{"compound": "MoReS4", "space_group": "Pmma", "method": "optB88-vdW", "E_f [eV atom⁻¹]": -0.83}
{"compound": "WMo2S4Se2", "space_group": "Cm", "system": "two-dimensional (2D) nanosheet, N = 2 layers", "method": "HSE06@PBE", "remark": "doubtful", "ionization energy [eV]": 5.34}
{"compound": "HgTe", "space_group": "F-43m", "method": "PBE+D3", "B0 [GPa]": 39, "lab value": "bulk modulus = 47.59 GPa"}
{"compound": "β-MoSi2", "system": "(11-20) surface plane, d_slab = 6.1 Å", "method": "DFT (PBE)", "electron work function [eV]": 4.26, "lab value": "MoSi2 (I4/mmm): work function = 4.73 eV"}
{"compound": "In4GaP5", "space_group": "R3m", "method": "DFT (PBEsol)", "E_f [eV atom⁻¹]": -0.23}
{"compound": "β-InSe", "space_group": "P63/mmc", "method": "PBE+D3(BJ)", "theoretical VBM–CBM gap [eV]": 0.40, "lab value": "band gap = 1.27 eV (300 K, optical absorption)"}
{"compound": "Mg2Zn3O5", "space_group": "R3m", "system": "v_{Zn}^{0} defect (site 2 of 3), 30-site supercell, all Δμ = 0 relative to the elemental phases", "method": "PW91", "remark": "doubtful: it includes the strain energy of another functional's geometry", "defect formation enthalpy ΔHf [eV]": 5.88}
{"compound": "CsO2", "space_group": "I4/mmm", "system": "neutral O interstitial, under -2% of biaxial strain in the (001) plane, 24-atom cell, Cs-rich", "method": "AM05", "remark": "doubtful: it includes the strain energy of another functional's geometry", "defect formation enthalpy ΔHf [eV]": 1.49}
{"compound": "Hf2Zr2SeS3Te4", "system": "two-dimensional (2D) nanosheet", "method": "DFT (r2SCAN)", "E_mix (reference: HfZrSe2Te2 and HfZrS2Te2 sheets of the same type) [meV per atom]": -0.087}
{"compound": "InGaS2", "space_group": "P-3m1", "system": "two-dimensional (2D) nanosheet, layer count 1", "method": "PBE+D3(BJ)", "cleavage energy [J/m²]": 0.29}
{"compound": "AgCuCl2", "space_group": "P3m1", "system": "(11-20) surface plane, d_slab = 3.9 Å", "method": "DFT (PBE)", "theoretical VBM–CBM gap [eV]": 1.42}
{"compound": "Heusler TiCo2Sn", "space_group": "Fm-3m", "system": "Sn_{Co}^{0} defect, 32-site supercell, all Δμ = 0 relative to the elemental phases", "method": "MACE-MPA-0 (machine-learned potential)", "defect formation enthalpy ΔHf [eV]": 3.57}
{"compound": "Ni8GeSi3", "space_group": "Pm", "system": "v_{Ni}^{0} defect (site 6 of 8), 24-site supercell, all Δμ = 0 relative to the elemental phases", "method": "SevenNet-0 (machine-learned potential)", "defect formation enthalpy ΔHf [eV]": 0.73}
{"compound": "Si3C2Ge", "space_group": "P3m1", "system": "Bi substituting for Ge, 1 in 4", "method": "DFT (r2SCAN)", "DOS near EF (about ±0.4 eV) [states/eV per atom]": 0.187}
{"compound": "FeS", "space_group": "P4/nmm", "method": "rev-vdW-DF2", "DOS near EF (about ±0.4 eV) [states/eV per atom]": 0.598}
{"compound": "TaNbN2", "space_group": "P-6m2", "method": "DFT (LDA)", "V/N [Å^3/atom]": 10.5}